{"compound": "In6GaSb2As5", "space_group": "R3m", "method": "DFT (PBEsol)", "volume [Å³/atom]": 29.2}
{"compound": "Ge2STe", "space_group": "Cm", "system": "-1% biaxial strain in the (100) plane", "method": "GW (G0W0 from PBE)", "calculated band gap [eV]": 0.55}
{"compound": "ZB indium phosphide", "system": "+2.4% [001] uniaxial strain", "experiment": "unstrained InP (F-43m): volume = 25.27 Å³/atom (diffraction)", "method": "rSCAN", "volume [Å³/atom]": 25.8}
{"compound": "NiCuAl2", "space_group": "P4/mmm", "system": "+1% [001] uniaxial strain", "method": "r2SCAN meta-GGA", "lowest optical phonon at the zone centre (negative if imaginary) [cm⁻¹]": 155.3}
{"compound": "SnPtS3Se", "space_group": "P3m1", "method": "vdW-DF-C09", "remark": "without LO-TO splitting", "highest zone-center phonon frequency [cm-1]": 328}
{"compound": "ordered Ba0.5Sr0.5Zr0.5Ti0.5O3", "space_group": "P42/m", "method": "DFT (PBEsol)", "density [g/cm³]": 5.776, "mean distance to the nearest neighbour [Å]": 2.144, "lattice constant a [Å]": 5.719, "lattice constant c [Å]": 8.086}
{"compound": "ordered AlSb0.5As0.5", "space_group": "R3m", "system": "(0001) in-plane biaxial strain of -0.8%", "method": "PET-OMat-S (machine-learned potential)", "energy relative to the unstrained cell [meV/atom]": 1.273, "mean in-plane stress, positive in tension [GPa]": -0.979}
{"compound": "K4NaCl5", "space_group": "C2/m", "system": "-2% biaxial strain in the (001) plane", "method": "HSE06@PBE", "calculated smallest direct gap [eV]": 6.340}
{"compound": "Mo4GaTe8", "space_group": "F-43m", "system": "(001) in-plane biaxial strain of +2%", "method": "DFT (PBE)", "net magnetic moment [μB/atom]": 0.07}
{"compound": "silver indium telluride", "space_group": "P-4m2", "system": "+2.4% shear deformation between [001] and [110]", "method": "DFT (PBE)", "mean distance to the nearest neighbour [Å]": 2.806, "shortest distance from In to its first shell of neighbours [Å]": 2.853, "longest distance from In to its first shell of neighbours [Å]": 2.865}
{"compound": "ZnScAlO4", "space_group": "R3m", "system": "at 4 gigapascals", "method": "DFT (PBEsol)", "calculated band gap [eV]": 3.26}
{"compound": "α-quartz SiO2", "space_group": "P3221", "system": "+1% biaxial strain in the (0001) plane", "experiment": "unstrained SiO2 (P3221): highest zone-centre phonon = 1157 cm⁻¹ (1.5 K, infrared reflectivity fit)", "method": "PET-OMAD-S+D3(BJ) (machine-learned potential)", "remark": "without LO-TO splitting", "highest zone-center phonon frequency [cm-1]": 1120}
{"compound": "Cd3Sb2", "space_group": "Pn-3m", "method": "PET-OMat-S (machine-learned potential)", "shear modulus (Hill average) [GPa]": 2.45, "Young's modulus (Hill average) [GPa]": 7.21, "elastic constant C11 [GPa]": 41.96, "elastic constant C12 [GPa]": 38.67, "elastic constant C44 [GPa]": 3.20}
{"compound": "Sc2Al2C2Sn", "space_group": "R3m", "method": "DFT-LDA", "remark": "doubtful: it includes the strain energy of another functional's geometry", "formation energy [eV/atom]": 0.03}
{"compound": "CrPtS4", "space_group": "P2/m", "method": "rev-vdW-DF2", "volume [Å³/atom]": 17.5}
{"compound": "sinoite (disilicon dinitride oxide)", "system": "(010) in-plane biaxial strain of -1.2%", "experiment": "unstrained Si2N2O (Cmc21): volume = 11.81 Å³/atom (diffraction)", "method": "DFT (PBE)", "volume [Å³/atom]": 11.8}